We ran DFT (LDA) on hcp Tm in P63/mmc (+3% biaxial strain in the (0001) plane) (remark: doubtful: the result may have an error that comes from the set-up or the analysis) and found that its mean density of states in a window of roughly ±0.2 eV centred on E_F is 10.77 states/eV per atom, its mean Fermi velocity ⟨v_F⟩ is 0.335 10⁵ m/s and its near-E_F spin polarization is -90.54 %.

We ran DFT (r2SCAN) on PtNiCu2Al4 in Pmmm (+2% biaxial strain parallel to (001), zero out-of-plane strain) and found that its mean density of states in a window of roughly ±0.2 eV centred on E_F is 0.234 states/eV per atom, its strain energy is 10.25 meV per atom and its average in-plane stress (tensile positive) is 6.024 GPa.

We ran DFT (r2SCAN) on Fe3Co5 in Pmm2 (+1.5% uniaxial strain along [001]) and found that its mean density of states in a window of roughly ±0.2 eV centred on E_F is 0.602 states/eV per atom, its near-E_F spin polarization is -56.58 % and its largest local spin magnetic moment μ_spin is 3.024 μB.

We ran revPBE on LaNiHgSi in Cmmm (+1% biaxial strain in the (001) plane) and found that its mean density of states in a window of roughly ±0.2 eV centred on E_F is 0.692 states/eV per atom.

We ran WC on Ta2NbSi6 in C222 (biaxial ε_∥ = +2%, (001) plane) (remark: doubtful: the average over energy may be far from the value at the Fermi level itself, and can even change the other way) and found that its mean density of states in a window of roughly ±0.2 eV centred on E_F is 0.355 states/eV per atom.

We ran DFT (PBEsol) on beta1-trinickel silicide (remark: doubtful) and found that its mean density of states in a window of roughly ±0.2 eV centred on E_F is 0.459 states/eV per atom.

When MnFeCo3Pd3 in Pmmm is calculated with DFT (PBE), the mean density of states in a window of roughly ±0.2 eV centred on E_F is 1.120 states/eV per atom, the near-E_F spin polarization is -18.32 % and the largest local spin magnetic moment μ_spin is 2.997 μB.

When L21-TiNi2Al is calculated with DFT (LDA), the mean density of states in a window of roughly ±0.2 eV centred on E_F is 0.855 states/eV per atom and the mean Fermi velocity ⟨v_F⟩ is 2.903 10⁵ m/s.

When VCoNiSi in I-4m2 (at a pressure of 16 GPa) is calculated with rev-vdW-DF2 (remark: doubtful), the mean density of states in a window of roughly ±0.2 eV centred on E_F is 0.647 states/eV per atom.

We ran DFT (PBE) on titanium monosilicide in R-3m and found that its mean density of states in a window of roughly ±0.2 eV centred on E_F is 0.835 states/eV per atom and its mean Fermi velocity ⟨v_F⟩ is 3.950 10⁵ m/s.

We ran DFT (PBEsol) on WMoN2 in P3m1 (ε_[0001] = +1.5%, uniaxial) and found that its mean density of states in a window of roughly ±0.2 eV centred on E_F is 0.653 states/eV per atom, its strain energy is 3.767 meV per atom and its axial stress under uniaxial loading (tensile positive) is 7.134 GPa.

When Mn3InC in Pm-3m (on the lattice of Ti3InC) is calculated with WC, the mean density of states in a window of roughly ±0.2 eV centred on E_F is 0.720 states/eV per atom, the near-E_F spin polarization is -39.36 % and the largest local spin magnetic moment μ_spin is 2.987 μB.

When La2MnFeO6 in Fm-3m is calculated with DFT (PBE), the mean density of states in a window of roughly ±0.2 eV centred on E_F is 0.255 states/eV per atom, the near-E_F spin polarization is -99.44 % and the largest local spin magnetic moment μ_spin is 3.416 μB.

We ran optB88-vdW on Ta2Mo in P-3m1 and found that its mean density of states in a window of roughly ±0.2 eV centred on E_F is 0.924 states/eV per atom and its mean Fermi velocity ⟨v_F⟩ is 4.678 10⁵ m/s.

We ran DFT (r2SCAN) on HfTa4N5 in I4/mmm (at a pressure of 3 GPa) and found that its mean density of states in a window of roughly ±0.2 eV centred on E_F is 0.308 states/eV per atom.

When LaCrGe3 in P63/mmc is calculated with DFT (PBE), the mean density of states in a window of roughly ±0.2 eV centred on E_F is 0.390 states/eV per atom, the near-E_F spin polarization is -46.50 % and the largest local spin magnetic moment μ_spin is 1.557 μB. In experiments on it, the ordered moment is 1.4 μB (hexagonal perovskite, for Cr, 5 K, neutron powder diffraction).

When ReO3 in P6322 (+3% biaxial strain in the (0001) plane, other dimensions held) is calculated with RPBE, the mean density of states in a window of roughly ±0.2 eV centred on E_F is 0.249 states/eV per atom, the strain energy is 22.35 meV per atom and the average in-plane stress (tensile positive) is 10.02 GPa.

When PtPd2NiSi4 in Pm (+2% strain along the [100] axis, no transverse cell relaxation) is calculated with DFT (PBE), the mean density of states in a window of roughly ±0.2 eV centred on E_F is 0.283 states/eV per atom.

We ran GFN1-xTB (tight binding) on Ge5C3 in P3m1 (at a pressure of 8 GPa) and found that its mean density of states in a window of roughly ±0.2 eV centred on E_F is 0.372 states/eV per atom.

We ran vdW-DF-cx on Au2Ag3In3 in Pmm2 and found that its mean density of states in a window of roughly ±0.2 eV centred on E_F is 0.258 states/eV per atom.

We ran PBE+D4 on beta′-AuZn (sheared by +4.5% between the [001] and [110] axes) and found that its mean density of states in a window of roughly ±0.2 eV centred on E_F is 0.237 states/eV per atom, its mean Fermi velocity ⟨v_F⟩ is 14.95 10⁵ m/s, its strain energy is 6.590 meV per atom and its τ is 2.861 GPa.

When Sr2TiIrS6 in I4/m (at 6 GPa) is calculated with DFT (PBE), the mean density of states in a window of roughly ±0.2 eV centred on E_F is 0.399 states/eV per atom.

We ran DFT (r2SCAN) on NaS in Pm-3m and found that its mean density of states in a window of roughly ±0.2 eV centred on E_F is 0.852 states/eV per atom and its mean Fermi velocity ⟨v_F⟩ is 5.264 10⁵ m/s.

When AuCu3 in P-6m2 is calculated with WC, the mean density of states in a window of roughly ±0.2 eV centred on E_F is 0.308 states/eV per atom and the mean Fermi velocity ⟨v_F⟩ is 10.57 10⁵ m/s.